Simulation summary

Q: What does r²SCAN+rVV10 give for Sr2NiCu3Ga2 (R3m)?
A: The cell volume per atom is 20.1 Å^3/atom.

Q: What does HSE06 give for Ruddlesden-Popper Sr2HfO4?
A: The computed smallest direct band-gap energy E_g,dir is 5.44 eV, the computed E_g (with SOC) is 5.26 eV, the mass per unit volume is 6.51 g cm⁻³ and the energy above the lowest-energy combination of other phases is 24 meV per atom.

Task: estimate the r2SCAN result for Cd5Si5Sb2As8 (C2).
Answer: mass per unit volume 5.10 g cm⁻³, energy above the lowest-energy combination of other phases 26 meV per atom and cohesion energy 2.98 eV atom⁻¹

Task: estimate the r²SCAN+rVV10, from the optical spectrum result for Cu3Te2Se (Pmm2, orthorhombic).
Answer: plasma frequency of the conduction electrons 3.38 eV

Q: What does r²SCAN+rVV10 give for CsSi4(SeH)3Se7 (P1, triclinic)?
A: The highest value of the Brillouin figure n⁷p²/(ρv) is 1648.9 10⁻⁹ m² s/kg, the orientation-averaged dn/dp is 117.46 10⁻³ per GPa, the largest stress-optical coefficient is 51.51 per TPa and the max. AOFM for longitudinal acoustic waves is 252.4 10⁻¹⁵ s³/kg.

Task: estimate the PBEsol result for PtGa (Pnma).
Answer: electrical resistivity of a square nanowire 8 nm wide at room temperature 17.2 uOhm cm

Task: estimate the r2SCAN result for cubic K3Bi (Fm-3m, cubic).
Answer: cell volume per atom 39.9 Å^3/atom
Measurements on K3Bi (P63/mmc) find a volume of 45.17 Å³/atom (diffraction).

Task: estimate the r²SCAN+rVV10 result for La4AsO4I (P4/mmm, tetragonal).
Answer: cell volume per atom 21.9 Å^3/atom